Within HSE06, Ga<sub>4</sub>In<sub>3</sub>Sb<sub>7</sub> (space group #119) is found to have a calculated widest gap near the Fermi level of 0.412 eV and a calculated gap between filled and empty levels of 0.412 eV.

Within HSE06, the point defect Si<sub>P</sub> (next to 4 Ga) in AlAs<sub>2</sub>Ga<sub>3</sub>P<sub>2</sub> (space group #6) (1 of 8 replaced) is found to have a calculated widest gap near the Fermi level of 1.745 eV and a calculated gap between filled and empty levels of 0.000 eV.

Ca<sub>8</sub>O<sub>27</sub>STa<sub>8</sub> (space group #25) was studied in HSE06, where its calculated widest gap near the Fermi level equals 3.216 eV and its calculated gap between filled and empty levels equals 3.216 eV.

Within HSE06, the neutral point defect V<sub>W</sub> (12-fold site) in a sheet of STeW (36 atoms per supercell) is found to have a calculated widest gap near the Fermi level of 0.638 eV and a calculated gap between filled and empty levels of 0.638 eV.

Within HSE06, the neutral point defect V<sub>Al</sub> in Al<sub>3</sub>O<sub>7</sub>P (space group #160) (33 atoms per supercell) is found to have a calculated widest gap near the Fermi level of 4.567 eV, a calculated gap between filled and empty levels of 2.019 eV, a net spin moment of the cell of 3 μB and a largest spin moment on one atom of 0.692 μB.

half-Heusler GePtTi (space group #216) was studied in B3PW91, where its calculated widest gap near the Fermi level equals 2.036 eV and its calculated gap between filled and empty levels equals 2.036 eV.

Within M05-2X, the point defect Si<sub>B</sub> in BCa<sub>2</sub>FN<sub>2</sub> (space group #62) (1 of 8 replaced) is found to have a calculated widest gap near the Fermi level of 4.302 eV, a calculated gap between filled and empty levels of 4.302 eV, a net spin moment of the cell of 1 μB and a largest spin moment on one atom of 0.141 μB.

Within evGW@r²SCAN, Zn substituting for Mg in Mg2CuAlSe4 (space group I-42m) (1 in 8) is found to have a calculated widest gap near the Fermi level of 2.618 eV and a calculated gap between filled and empty levels of 2.618 eV.

The point defect Bi<sub>Hf</sub> in HfS<sub>6</sub>SnTi (space group #146) (1 of 4 replaced) was studied in HSE06+D3(BJ), where its calculated widest gap near the Fermi level equals 0.822 eV and its calculated gap between filled and empty levels equals 0.000 eV.

Within WC, Na substituting for Li in LiNbO2 (space group P63/mmc) (12.5% Na) is found to have a calculated widest gap near the Fermi level of 1.636 eV and a calculated gap between filled and empty levels of 1.636 eV.

Within B3LYP, S substituting for N in Ba3NiN2O (space group P4/mmm) (1 in 8) (remark: doubtful: the cells may be in different spin or electronic states, so their differences needn't come from the stated change) is found to have a calculated widest gap near the Fermi level of 1.222 eV, a calculated gap between filled and empty levels of 0.000 eV and a net spin moment of the cell of 5 μB.

Within PBEsol, Al substituting for Sn in orthorhombic SrSnO3 (space group Pnma) (1 in 8) (remark: doubtful: the moment doesn't fit the electron count, so bands are partly filled on this k-mesh) is found to have a calculated widest gap near the Fermi level of 2.096 eV and a calculated gap between filled and empty levels of 0.000 eV. In the lab, undoped SrSnO3 (perovskite, Pnma) shows an optical gap of 4.06 eV.

ScGe2TaO8 (space group I-4m2) was studied in HSE06, where its calculated widest gap near the Fermi level equals 5.562 eV and its calculated gap between filled and empty levels equals 5.562 eV.

Within HSE06, the neutral point defect V<sub>O</sub> (site 6 of 7) in Rb<sub>2</sub>Ti<sub>6</sub>O<sub>13</sub> (rubidium hexatitanate) (space group #12) (42 atoms per supercell) is found to have a calculated widest gap near the Fermi level of 2.730 eV and a calculated gap between filled and empty levels of 1.554 eV.

A neutral In vacancy (site 1 of 5) in In7GaSb8 (space group Pmm2) (32-atom cell) was studied in HSE06, where its calculated widest gap near the Fermi level equals 0.213 eV and its calculated gap between filled and empty levels equals 0.000 eV.

Within HSE03+SOC, Ga8P5Sb3 (space group Pm) is found to have a calculated widest gap near the Fermi level of 0.372 eV and a calculated gap between filled and empty levels of 0.372 eV.

A neutral S vacancy (site 4 of 5) in CdZn5S5Se (space group Cm) (36-atom cell) was studied in HSE06, where its calculated widest gap near the Fermi level equals 2.288 eV and its calculated gap between filled and empty levels equals 2.288 eV.

Within HSE06+D3(BJ), Be13AsTe12 (space group P-1) (middle pair) is found to have a calculated widest gap near the Fermi level of 2.214 eV and a calculated gap between filled and empty levels of 0.000 eV.

Ge substituting for B in Be2H4BNO3F2 (space group R3) (1 in 4) was studied in HSE06+D3, where its calculated widest gap near the Fermi level equals 3.210 eV, its calculated gap between filled and empty levels equals 2.626 eV, its net spin moment of the cell equals 1 μB and its largest spin moment on one atom equals 0.369 μB. When undoped Be2H4BNO3F2 (R32) is measured, the optical gap is 8.12 eV (UV absorption edge).

The point defect As<sub>Sb</sub> (site 4 of 6) in Al<sub>3</sub>GaIn<sub>2</sub>Sb<sub>6</sub> (space group #6) (1 of 24 replaced) was studied in PBE0, where its calculated widest gap near the Fermi level equals 1.823 eV and its calculated gap between filled and empty levels equals 1.823 eV.

Within M06-2X, Mg<sub>2</sub>S<sub>7</sub>Zn<sub>5</sub> (space group #160) is found to have a calculated widest gap near the Fermi level of 6.155 eV and a calculated gap between filled and empty levels of 6.155 eV.

Within HSE06, the neutral point defect Hg<sub>i</sub> in CdHg<sub>6</sub>Te<sub>7</sub> (space group #1) (28 atoms per supercell) is found to have a calculated widest gap near the Fermi level of 0.277 eV and a calculated gap between filled and empty levels of 0.277 eV.

The neutral point defect V<sub>P</sub> in AsCaPSrZn (space group #36) (30 atoms per supercell) was studied in r²SCAN, where its calculated widest gap near the Fermi level equals 0.811 eV and its calculated gap between filled and empty levels equals 0.000 eV.

Cl<sub>4</sub>K<sub>2</sub>O<sub>2</sub>Os (space group #139) was studied in SG4, where its calculated widest gap near the Fermi level equals 1.584 eV and its calculated gap between filled and empty levels equals 1.584 eV.